Simulation summary

formula  space group  theory  remark  volume [Å³ per atom]  experiment
tetragonal Pt12GaGeSn2  I4/mmm  PET-OMat-S (machine-learned potential)  -  16.1  -
Ge3Si  Pmn21  DFT (PBEsol)  -  22.1  -
wurtzite cadmium sulfide  P63mc  CHGNet 0.3.0+D3(BJ) (machine-learned potential)  -  25.3  volume = 25.12 Å³/atom (diffraction)
HfCl4  P2/c  PET-OMat-S+D3(BJ) (machine-learned potential)  -  27.4  volume = 27.35 Å³/atom (diffraction)
In6Ga2Te3Se5  Pm  r2SCAN+D3(BJ)  -  30.7  -
cubic silica  Fd-3m  rigid-ion Morse (force field)  -  17.0  volume = 15.04 Å³/atom (diffraction)
trigonal selenium  P3121  PBE+D3(BJ)  -  24.4  volume = 27.26 Å³/atom (diffraction)
triclinic Ba3B6Sn2O16  P-1  MACE-MPA-0 (machine-learned potential)  -  13.0  -
triclinic Re3S4Cl  P-1  PBE+D3(BJ)  -  20.0  -
orthorhombic vanadium pentoxide  Pmmn  DFT-LDA  doubtful: it relaxed to a cell whose proportions differ from the given one's by over 8%  11.6  volume = 12.80 Å³/atom (292 K, diffraction)
monoclinic SnGeSb2Se2Te3  Cm  DFT-LDA  -  29.0  -
cubic CsTlF3  Fm-3m  DFT-LDA  -  20.1  -
Ni6AlSb  Pmm2  DFT (PBEsol)  -  11.7  -
B1 lead telluride  -  PET-OMat-S (machine-learned potential)  -  35.5  volume = 33.73 Å³/atom (diffraction)
rhombohedral ordered Cd0.5Zn0.5S  R3m  Stillinger-Weber (force field)  -  22.2  -
tetragonal ordered Sc0.5Ga0.5N  P4/mmm  DFT (PBEsol)  -  10.4  -
pyrite-type platinum dibismuthide  Pa-3  DFT (PBE)  -  26.5  volume = 25.09 Å³/atom (diffraction)
monoclinic Fe2MoNi2  C2/m  EAM (force field)  -  12.5  -
Bi3AlO6  R3  SevenNet-l3i5 (machine-learned potential)  -  14.5  -
monoclinic ordered Sn0.5Si0.5O2  C2  PBEsol+D3  doubtful: it relaxed to a cell whose proportions differ from the given one's by over 8%  15.5  -
orthorhombic LiGaSSe  Pmn21  PET-OMat-S (machine-learned potential)  -  22.3  -
HfZrO4  I41/a  BLYP  -  11.8  -
L21 TiCo2Sn  -  DFT (PBEsol)  -  13.5  volume = 14.02 Å³/atom (diffraction)
orthorhombic ordered PtGe0.5Si0.5  Pmc21  PET-MAD-S 1.6 (machine-learned potential)  -  15.8  -